Compound & Symmetry & System & Method & Remark & Result & experiment \\
\hline
Ga4TeSe3 & P3m1 & +1.5% uniaxial strain along [1-100] & PBE+D3(BJ) & - & hole mass (harmonic mean over directions) 0.123 m_e; energy relative to the unstrained cell 1.304 meV/atom; uniaxial stress, positive in tension 1.143 GPa & - \\
orthorhombic AgBiSCl2 & Cmcm & - & DFT-LDA & - & computed smallest direct gap 0.910 eV & - \\
W2MoS4Se2 & - & ultrathin sheet, -3% in-plane biaxial strain & DFT (PBEsol) & doubtful & electron affinity 4.11 eV & - \\
zinc-blende Si0.5Ge0.5 & - & - & DFT-LDA & doubtful: it includes the strain energy of another functional's geometry & energy relative to the Pmna structure 1.970 meV/atom & - \\
ZrAlInC & P-6m2 & - & PET-OMat-S (machine-learned potential) & without LO-TO splitting & top optical phonon 544 cm-1 & - \\
rhombohedral InGaO3 & R-3 & (0001) plane strained biaxially by +0.5% & DFT (PBEsol) & - & hole mass (harmonic mean over directions) 1.928 m_e; energy relative to the unstrained cell 0.569 meV/atom; mean in-plane stress, positive in tension 1.853 GPa & - \\
trigonal Y2O2Se & P-3m1 & under uniaxial strain of +2% in the [0001] direction, other dimensions fixed & SevenNet-l3i5 (machine-learned potential) & - & energy relative to the unstrained cell 3.848 meV/atom; uniaxial stress, positive in tension 3.430 GPa & - \\
tetragonal SrTiO3 & I4/mcm & - & PW91 & - & mean electron mass 0.62 m_e & electron mass 1.5 m_e (single crystal, quantum oscillations) \\
KFeTe2 & C2/c & +1.5% biaxial strain in the (010) plane & DFT (PBEsol) & - & computed smallest direct gap 0.434 eV & - \\
rhombohedral Pb2Si3CGe4 & R3m & - & r²SCAN+rVV10 & - & density of states within about 0.2 eV of the Fermi level 0.208 states/eV per atom & - \\
MnP-type NiSi & Pnma & - & DFT (PBEsol) & - & density of states within about 0.2 eV of the Fermi level 0.265 states/eV per atom; melting point 1258 K & melting point 992 °C (congruent) \\
MoO3 & - & ultrathin sheet, +1.5% in-plane biaxial strain & DFT (PBEsol) & doubtful: the result may have an error that comes from the set-up or the analysis & mean electron mass 0.77 m_e & - \\